Within DFT (PBE), antifluorite Mg2Ge (space group Fm-3m, #225) is found to have a calculated band gap of 0.2 eV. As measured, it has a band gap of 0.57 eV (optical indirect gap).
Within DFT-LDA, CaMg2Bi2 (space group P-3m1, #164) is found to have a calculated band gap of 0.7 eV.
ZB GaAs (pressure: 1 GPa) was studied in GW (G₀W₀@PBE), where its calculated band gap equals 1.3 eV. In the lab, GaAs (zincblende, F-43m) at ambient pressure shows a band gap of 1.4 eV.
Mg2La (space group Fd-3m) was studied in DFT (r2SCAN), where its calculated band gap equals 0.0 eV. In the lab, it shows a band gap of 0 eV (C15, a metal, no gap).
Within DFT (r2SCAN), B2 TiAl (space group Pm-3m, #221) is found to have a calculated band gap of 0.0 eV. In experiments on TiAl (P4/mmm), the band gap is 0 eV (metallic, no gap).
Within DFT (r2SCAN), Ni2AgSi (space group Fm-3m, #225) is found to have a calculated band gap of 0.0 eV.
B1 LiCl was studied in PBE0, where its calculated band gap equals 8.7 eV. In the lab, LiCl (Fm-3m) shows a band gap of 9.4 eV (NaCl structure).
HfAl3 (space group Fmmm, #69) was studied in DFT (PBE), where its calculated band gap equals 0.0 eV. In the lab, HfAl3 (I4/mmm) shows a band gap of 0 eV (metallic, no gap).
Within RPBE, LuAuGe (space group P63mc, #186) (pressure: 12 GPa) is found to have a calculated band gap of 0.0 eV.
zinc blende InP (biaxially strained by -0.75% in the (111) plane) was studied in GW (G₀W₀@PBEsol), where its calculated band gap equals 1.2 eV. Measurements on unstrained InP (sphalerite, F-43m) find a band gap of 1.35 eV (at Γ).
CaPbF6 (space group Fm-3m) was studied in GW (G₀W₀@PBE), where its calculated band gap equals 7.0 eV.
Within DFT-LDA, zinc-blende AlP (space group F-43m) (+2% biaxial strain in the (001) plane, other dimensions held) is found to have a calculated band gap of 1.4 eV. When unstrained AlP (cubic, F-43m) is measured, the band gap is 2.42 eV.